r²SCAN gives a neutral Al vacancy (site 1 of 3) in WAl5 (P6322) (48-atom cell) an average outward displacement of the defect's nearest neighbors of -0.043 Å and a maximum host-atom displacement of 0.097 Å. LDA gives Al2 As3 Ga1 (11-20) (P3m1) (slab thickness = 8.0 Å) an ionization energy of 5.32 eV. LDA predicts that As1 Bi1 S2 Sb2 Te4 (Cm) has a formation energy referenced to the C2/m phases of BiSbSTe2 and AsSbSTe2 of -2.790 meV/atom. LDA gives Li incorporated on the Zn sublattice (site 1 of 3) in Mg1 O6 Zn5 (R3) (1 out of 20) a ΔE_sub of 0.62 eV. PBE gives Sn incorporated on the In sublattice (site 1 of 2) in In2 Te4 Zn1 (I-4) ((001)-oriented, in-plane biaxial strain of -1.6%, 1 of 10 sites doped) a unit cell dimension a of 6.149 Å, a unit-cell edge length c of 12.85 Å, a doped-site bond distance d_avg, averaged over the 4 nearest neighbours of 2.925 Å and a change in average atomic volume of 0.343 %. revTPSS predicts that Sn substituting for Ga in GaSb (I-4m2) (25% Sn) has a DOS within ~0.4 eV of E_F of 0.414 states/eV per atom. HSE06 gives S1 Se2 Sn3 (10-10) (P-3m1) (slab thickness = 10.8 Å) a theoretical energy band gap of 0.53 eV. PBEsol gives MAX-phase Ti2GaC a unit cell dimension a of 3.045 Å and a unit-cell edge length c of 13.30 Å. In the lab, it shows a = 3.07, c = 13.52 Å (MAX phase). LDA gives a neutral P vacancy defect in Al2 N1 P1 (R3m) (28-atom supercell, elemental reference states) an E_f of 1.10 eV. PBEsol predicts that hexagonal CsNiF3 (P63/mmc) has a highest spin magnetic moment among all atomic sites of 1.617 Bohr magnetons. Experiment gives it an ordered moment of 2.26 μB (for Ni, neutron diffraction). PBE predicts that neutral Ge on the Si site in ordered RuGe0.25Si0.75 (R3) (supercell of 32 atoms) has a theoretical highest occupied to lowest unoccupied eigenvalue gap of 0.190 eV. PBEsol predicts that Al6 As1 P2 Sb3 (Pmm2) has a shear modulus (VRH average) of 34.90 GPa, an aggregate Young's modulus Y (VRH) of 88.78 GPa, a maximum zone-centre vibrational frequency of the computational cell of 410.2 cm-1, a formation energy referenced to the Pmm2 phases of Al2AsSb and Al2PSb of 1.495 meV/atom, a ν (Hill average) of 0.272 and an empirically estimated Vickers hardness of 5.269 GPa.